With PBEsol, we obtain for CLYC (caesium lithium yttrium chloride) (under biaxial strain of +1% in the (110) plane, other dimensions fixed) a computed band gap Eg of 4.8 eV. Experimentally, unstrained Cs2LiYCl6 (Fm-3m) has a band gap of 7.5 eV (estimate from optical spectroscopy).
With rSCAN, we obtain for Ga3PAs2 (P3m1) (on the lattice of In3PAs2) a computed band gap Eg of 0.0 eV.
Calculations on Ca₂FeMoO₆ double perovskite (+3% biaxial strain parallel to (010)) with PBEsol (remark: doubtful) yield a computed band gap Eg of 0.2 eV.
With r²SCAN, we obtain for β-Si3N4 (P63/m) a computed band gap Eg of 5.0 eV. Experiment gives Si3N4 (amorphous) a band gap of 5.0 eV (298 K).
With PBE+D3(BJ), we obtain for ZrPtS4 (P2/m) (-1% biaxial strain in the (100) plane) a computed band gap Eg of 0.5 eV.
With HSE06@PBE, we obtain for 10H-zinc monosulfide (relaxed from P63mc polymorph 1) a computed band gap Eg of 3.3 eV. Experimentally, ZnS (sphalerite, F-43m) has a band gap of 3.6 eV (at Γ).
With PBEsol, we obtain for hexagonal Al1 Pt1 Y1 (P6̄2m, hexagonal) (with the lattice vectors of YPtIn) a computed band gap Eg of 0.0 eV.
With LDA, we obtain for trigonal Al1 In2 P3 (P3m1, trigonal) (+1.6% [0001] uniaxial strain) a computed band gap Eg of 0.7 eV.